DFT results

Au-Ni compound Au3Ni [P63/mmc] by r2SCAN => density 17.05 g/cm³, mean distance to the nearest neighbour 2.766 Å, lattice constant a 5.613 Å, lattice constant c 4.638 Å, mean distance from the Ni site to its 12 nearest neighbours 2.809 Å
niobium ruthenium silicide NbRuSi2 [P4/nmm] by r2SCAN => density 6.955 g/cm³, mean distance to the nearest neighbour 2.555 Å, lattice constant a 3.765 Å, lattice constant c 8.424 Å, mean distance from the Ru site to its 8 nearest neighbours 2.535 Å
TlSiTe3 [C2/m] by r2SCAN+rVV10 => density 6.323 g/cm³, mean distance to the nearest neighbour 2.589 Å, lattice constant a 7.171 Å, lattice constant b 12.40 Å, lattice constant c 7.664 Å, β of the conventional cell 108.4 °
AgGeNO [Pmc21] by r2SCAN => density 5.875 g/cm³, mean distance to the nearest neighbour 1.867 Å, lattice constant a 3.065 Å, lattice constant b 7.133 Å, lattice constant c 5.442 Å, mean distance from Ag to its 2 nearest neighbours 2.129 Å
Ta-Nb-Cu-In compound TaNb2Cu6In3 [Cmmm] by r2SCAN => density 9.711 g/cm³, mean distance to the nearest neighbour 2.739 Å, lattice constant a 4.145 Å, lattice constant b 12.46 Å, lattice constant c 7.234 Å, mean distance from the Cu site to its 12 nearest neighbours 2.813 Å
GaAl3As4 [P-43m], +3% biaxial strain in the (001) plane by r2SCAN => density 3.972 g/cm³, mean distance to the nearest neighbour 2.482 Å, shortest distance from Ga to its first shell of neighbours 2.490 Å, longest distance from Ga to its first shell of neighbours 2.490 Å, strain normal to the (001) plane -2.869 %
Hf3PtSe6Te2 [P2/m] by r2SCAN+D3(BJ) => density 7.768 g/cm³, mean distance to the nearest neighbour 2.648 Å, lattice constant a 6.477 Å, lattice constant b 3.800 Å, lattice constant c 12.69 Å, β of the conventional cell 92.50 °
CdClI [P3m1] by r2SCAN+rVV10 => density 5.044 g/cm³, mean distance to the nearest neighbour 2.789 Å, lattice constant a 4.069 Å, lattice constant c 6.309 Å, mean distance from the Cd site to its 6 nearest neighbours 2.827 Å
Hf3C2F [P-3m1] by r2SCAN => density 12.04 g/cm³, mean distance to the nearest neighbour 2.278 Å, lattice constant a 3.342 Å, lattice constant c 8.244 Å, mean distance from the F site to its 6 nearest neighbours 2.569 Å
CoCd3O4 [Pmmm] by r2SCAN => density 7.831 g/cm³, mean distance to the nearest neighbour 2.238 Å, lattice constant a 3.212 Å, lattice constant b 4.659 Å, lattice constant c 6.519 Å, mean distance from the Co site to its 6 nearest neighbours 2.220 Å
strontium barium copper arsenide SrBaCu2As2 [P-3m1] by PBEsol => density 6.075 g/cm³, mean distance to the nearest neighbour 2.729 Å, lattice constant a 4.242 Å, lattice constant c 8.804 Å, mean distance from the Ba site to its 12 nearest neighbours 3.362 Å
InB3N2Sb2 [P-4m2] by r2SCAN => density 6.111 g/cm³, mean distance to the nearest neighbour 2.030 Å, lattice constant a 3.422 Å, lattice constant c 9.718 Å, mean distance from the N site to its 2 nearest neighbours 1.877 Å
magnesium zinc tin arsenide MgZn3Sn4As8 [P1] by HSE06 => density 5.156 g/cm³, mean distance to the nearest neighbour 2.525 Å, lattice constant a 6.877 Å, lattice constant b 7.244 Å, lattice constant c 8.369 Å, mean distance from the Sn site to its 4 nearest neighbours 2.617 Å
tantalum titanium silicide Ta3TiSi8 [C222] by r2SCAN => density 7.875 g/cm³, mean distance to the nearest neighbour 2.535 Å, lattice constant a 8.354 Å, lattice constant b 8.625 Å, lattice constant c 4.772 Å, mean distance from Ti to its 10 nearest neighbours 2.681 Å
rubidium iron iridium arsenide Rb2FeIr3As4 [C222] by r2SCAN => density 8.197 g/cm³, mean distance to the nearest neighbour 2.596 Å, lattice constant a 5.644 Å, lattice constant b 14.03 Å, lattice constant c 5.644 Å, mean distance from Ir to its 4 nearest neighbours 2.429 Å
seifertite (silicon dioxide) by r2SCAN => density 4.346 g/cm³, mean distance to the nearest neighbour 1.763 Å, lattice constant a 4.072 Å, lattice constant b 5.030 Å, lattice constant c 4.483 Å, mean distance from Si to its 6 nearest neighbours 1.782 Å; vs experimental value: density 4.3 g/cm³ (seifertite), a = 4.099, b = 5.018, c = 4.547 Å (powder, on the paper's own axes)
BaCrSO [P21/m] by PBEsol => density 5.282 g/cm³, mean distance to the nearest neighbour 2.240 Å, lattice constant a 3.968 Å, lattice constant b 5.997 Å, lattice constant c 6.574 Å, β of the conventional cell 107.4 °
scheelite-type YAsO4 [I41/a] by HSE06 => density 5.425 g/cm³, mean distance to the nearest neighbour 1.799 Å, lattice constant a 4.990 Å, lattice constant c 11.21 Å, mean distance from the Y site to its 8 nearest neighbours 2.368 Å; vs experimental value: a = 4.982, c = 11.207 Å (single crystal, single-crystal X-ray diffraction); YAsO4 (chernovite (zircon type), I41/amd): density 4.85 g/cm³
magnesium titanium oxide Mg6TiO8 [Fm-3m], +0.75% uniaxial strain along [001] by HSE06 => density 3.563 g/cm³, mean distance to the nearest neighbour 2.030 Å, shortest distance from O to its first shell of neighbours 1.944 Å, longest distance from O to its first shell of neighbours 2.127 Å, mean transverse strain -0.197 %
indium aluminum phosphide In7AlP8 [R3m] by r2SCAN => density 4.465 g/cm³, mean distance to the nearest neighbour 2.518 Å, lattice constant a 4.138 Å, lattice constant c 81.16 Å, mean distance from the P site to its 4 nearest neighbours 2.535 Å
Y-Ir-Zn compound Y2Ir2Zn [Immm] by r2SCAN => density 10.46 g/cm³, mean distance to the nearest neighbour 2.722 Å, lattice constant a 4.127 Å, lattice constant b 5.830 Å, lattice constant c 8.282 Å, mean distance from the Ir site to its 10 nearest neighbours 2.878 Å
Pt2SiGe2 [Cm] by PBEsol => density 10.34 g/cm³, mean distance to the nearest neighbour 2.401 Å, lattice constant a 17.74 Å, lattice constant b 3.815 Å, lattice constant c 5.351 Å, β of the conventional cell 91.02 °
Zn5OSe4 [I-4m2] by HSE06 => density 5.380 g/cm³, mean distance to the nearest neighbour 2.341 Å, lattice constant a 3.904 Å, lattice constant c 26.69 Å, mean distance from the Zn site to its first shell of neighbours 2.360 Å
TaS2 (tantalum(IV) sulfide) [R-3m] by rVV10 => density 6.668 g/cm³, mean distance to the nearest neighbour 2.498 Å, lattice constant a 3.404 Å, lattice constant c 18.24 Å, mean distance from the Ta site to its 6 nearest neighbours 2.498 Å; vs experimental value: TaS2 (hexagonal, P63/mmc): density 6.86 g/cm³